First-principles data

r²SCAN+rVV10 gives ReSn2S2Se4 [P3m1] a density of states within about 0.2 eV of the Fermi level of 0.307 states/eV per atom. r²SCAN gives hexagonal Re2GaC [P6_3/mmc, #194] (under 10 GPa pressure) a density of states within about 0.2 eV of the Fermi level of 0.740 states/eV per atom. DFT-LDA gives CrCu2ZnN [P4/mmm] (-4.5% biaxial strain in the (001) plane) a density of states within about 0.2 eV of the Fermi level of 0.515 states/eV per atom, a spin polarisation near the Fermi level of 33.89 %, a largest spin moment on one atom of 0.876 μB, a magnetocrystalline anisotropy (positive for an easy axis) of -0.005 meV/atom, a magnetocrystalline anisotropy per volume (positive for an easy axis) of -0.077 MJ/m³ and an orbital moment of the most magnetic element of -0.003 μB. r²SCAN predicts that TiMoAs2 [Pmc21] (+1% uniaxial strain along [001]) has a density of states within about 0.2 eV of the Fermi level of 0.416 states/eV per atom, an energy relative to the unstrained cell of 0.751 meV/atom and a uniaxial stress, positive in tension of 1.512 GPa. r²SCAN+SOC predicts that Mg4ZrAg5 [P4/mmm] has a density of states within about 0.2 eV of the Fermi level of 0.460 states/eV per atom. mBEEF gives trigonal Pt2Ti3Si4 [P3m1, #156] a density of states within about 0.2 eV of the Fermi level of 0.815 states/eV per atom. rev-vdW-DF2 predicts that monoclinic Fe3Co [P2/m, #10] has a density of states within about 0.2 eV of the Fermi level of 0.721 states/eV per atom, a mean Fermi velocity of 3.494 10⁵ m/s, a spin polarisation near the Fermi level of -10.20 % and a largest spin moment on one atom of 2.457 μB. r²SCAN+rVV10 predicts that cubic TiNi4Pt [F-43m, #216] (under 10 GPa pressure) has a density of states within about 0.2 eV of the Fermi level of 0.876 states/eV per atom. In experiments on PuSb (Fm-3m), the ordered moment is 0.75 μB (single crystal, for Pu, neutron diffraction). optB86b-vdW gives tetragonal plutonium monoantimonide [P4/mmm, #123] a density of states within about 0.2 eV of the Fermi level of 2.431 states/eV per atom, a mean Fermi velocity of 1.336 10⁵ m/s, a spin polarisation near the Fermi level of 80.48 % and a largest spin moment on one atom of 5.462 μB. PBEsol+D3(BJ) predicts that tetragonal silver aluminum selenide [I4/mcm, #140] has a density of states within about 0.2 eV of the Fermi level of 0.024 states/eV per atom. r²SCAN predicts that Ca2PdAu3In2 [P3m1] (+2% biaxial strain in the (0001) plane) has a density of states within about 0.2 eV of the Fermi level of 0.452 states/eV per atom, an energy relative to the unstrained cell of 7.783 meV/atom and a mean in-plane stress, positive in tension of 2.796 GPa. r²SCAN gives tetragonal Pt3Ge [I4/mcm, #140] (under 3 GPa pressure) (remark: doubtful: the average over energy may be far from the value at the Fermi level itself, and can even change the other way) a density of states within about 0.2 eV of the Fermi level of 0.233 states/eV per atom.